{"formula": "monoclinic As1 Ga1 In1 P1", "sg": "Pc", "case": "P1 ordering, 50% unlike pairs", "xc": "PBE+D3", "calculated VBM–CBM gap [eV]": 0.26}
{"formula": "GeSiN2O", "sg": "Cc", "xc": "PBE0", "calculated VBM–CBM gap [eV]": 5.89}
{"formula": "tetragonal Mo1 O12 W3", "sg": "P4", "case": "uniaxial [001] strain of -3%", "xc": "PBE", "calculated VBM–CBM gap [eV]": 0.43}
{"formula": "orthorhombic Eu1 Sr1", "sg": "Cmmm", "case": "shear strain of +3% between the [010] and [001] directions", "xc": "r2SCAN", "calculated VBM–CBM gap [eV]": 0.00}
{"formula": "monoclinic As2 Ga2 In3 Sb3", "sg": "Cm", "case": "uniaxial [100] strain of -1.5%", "xc": "PBE", "calculated VBM–CBM gap [eV]": 0.00}
{"formula": "SnTeO4", "sg": "Pnma", "xc": "HSE06@PBE", "calculated VBM–CBM gap [eV]": 2.65}
{"formula": "zincblende tin carbide", "sg": "F-43m", "xc": "GW (G0W0@PBEsol)", "calculated VBM–CBM gap [eV]": 1.28}
{"formula": "trigonal Al3 As1 P2", "sg": "P3m1", "xc": "GW (G0W0@LDA)", "calculated VBM–CBM gap [eV]": 1.80}
{"formula": "InMnCl3", "sg": "R3m", "xc": "PBE", "remark": "not the ground state", "calculated VBM–CBM gap [eV]": 1.04}
{"formula": "quartz (silicon dioxide)", "sg": "P3221", "case": "+2% (0001) biaxial strain", "xc": "HSE06", "calculated VBM–CBM gap [eV]": 7.37, "experimental value": "unstrained SiO2 (α-quartz, P3121): band gap = 8.9 eV"}
{"formula": "Pt1 S4 Sn1", "case": "two-dimensional structure, -1% equibiaxial in-plane strain", "xc": "PBEsol", "calculated VBM–CBM gap [eV]": 1.23}
{"formula": "rhombohedral Ge1 O6 Sn1 Zn2", "sg": "R3", "xc": "PBEsol0", "calculated VBM–CBM gap [eV]": 3.93}
{"formula": "tetragonal SrTiO3 (strontium titanium oxide)", "sg": "P4mm", "xc": "GW (G0W0@PBE)", "calculated VBM–CBM gap [eV]": 3.36, "experimental value": "SrTiO3 (perovskite): band gap = 3.2 eV (indirect, approximate)"}
{"formula": "orthorhombic Hf2 Nb3", "sg": "Fmmm", "xc": "LDA", "calculated VBM–CBM gap [eV]": 0.00}
{"formula": "orthorhombic Sb2Te3 (antimony tritelluride)", "sg": "Pnma", "case": "+3% (100) biaxial strain", "xc": "r²SCAN+rVV10", "calculated VBM–CBM gap [eV]": 0.62, "experimental value": "Sb2Te3 (phase not stated): band gap = 0.3 eV (approximate value, p-type)"}
{"formula": "CaNbO2S", "sg": "P4/mmm", "case": "on the lattice of SrNbO2S", "xc": "PBE", "calculated VBM–CBM gap [eV]": 0.00}
{"formula": "trigonal Ge2 Sc2 Te5", "sg": "P-3m1", "xc": "LDA", "calculated VBM–CBM gap [eV]": 0.66}
{"formula": "willemite-II silicon nitride", "case": "+1% (001) biaxial strain", "xc": "PBEsol", "calculated VBM–CBM gap [eV]": 3.86, "experimental value": "unstrained Si3N4 (amorphous): band gap = 5.0 eV (approximate value)"}
{"formula": "tetragonal Al1 Bi1 O3", "sg": "P4mm", "xc": "HSE06@PBE", "calculated VBM–CBM gap [eV]": 3.04}
{"formula": "Sn2HfGeN4", "sg": "Cm", "xc": "HSE06@PBE", "calculated VBM–CBM gap [eV]": 1.92}
{"formula": "tetragonal Ge1 Hf1 O8 Si1 Zr1", "sg": "I-4m2", "case": "+3.6% (001) biaxial strain", "xc": "PBE", "calculated VBM–CBM gap [eV]": 4.34}
{"formula": "GeSb2SeTe3", "case": "sheet", "xc": "PBE", "calculated VBM–CBM gap [eV]": 0.18}
{"formula": "orthorhombic LaSb2 (lanthanum diantimonide)", "sg": "Cmce", "case": "fixed LaBi2 cell", "xc": "PBEsol", "calculated VBM–CBM gap [eV]": 0.00, "experimental value": "unstrained LaSb2 (Cmce): band gap = 0 eV (a metal, no gap)"}
{"formula": "bulk Janus 3R-MoSSe", "case": "at 4 GPa", "xc": "PBE0", "calculated VBM–CBM gap [eV]": 1.57, "experimental value": "MoSSe (Janus 1H monolayer, P3m1): optical gap = 1.75 eV (monolayer, 77 K, photoluminescence)"}
{"formula": "MoSeTe", "case": "sheet, -1.5% uniaxial strain along a shortest lattice vector", "xc": "PBE", "calculated VBM–CBM gap [eV]": 1.32}
{"formula": "Sn2HfS6", "sg": "P-3m1", "case": "-3% biaxial strain in the (0001) plane", "xc": "PBEsol", "calculated VBM–CBM gap [eV]": 0.77}
{"formula": "orthorhombic B2 Mn1 Nb1", "sg": "Amm2", "case": "ferromagnetic (100) sheets with alternating magnetization", "xc": "PBE", "calculated VBM–CBM gap [eV]": 0.00}
{"formula": "rocksalt aluminum nitride", "case": "-3% (110) biaxial strain", "xc": "HSE06", "calculated VBM–CBM gap [eV]": 5.42, "experimental value": "AlN (phase not stated): band gap = 6.0 eV (gate dielectric)"}
{"formula": "orthorhombic Pd1 S1 Se1", "sg": "Pca21", "case": "+0.8% (001) biaxial strain", "xc": "HSEsol", "calculated VBM–CBM gap [eV]": 0.26, "experimental value": "unstrained Pd1 S1 Se1 (alloy, Pbca): band gap = 0.65 eV"}
{"formula": "NbMoSe2Te2", "sg": "P-6m2", "case": "at 4.5 GPa", "xc": "vdW-DF-cx", "calculated VBM–CBM gap [eV]": 0.00}
{"formula": "orthorhombic Mo3 Se8 W1", "sg": "Pmm2", "case": "-0.75% (010) biaxial strain", "xc": "rev-vdW-DF2", "calculated VBM–CBM gap [eV]": 0.85}
{"formula": "monoclinic B2 N1 P1", "sg": "Cm", "case": "+2.4% strain along the [001] axis, no transverse cell relaxation", "xc": "HSE06", "calculated VBM–CBM gap [eV]": 0.00}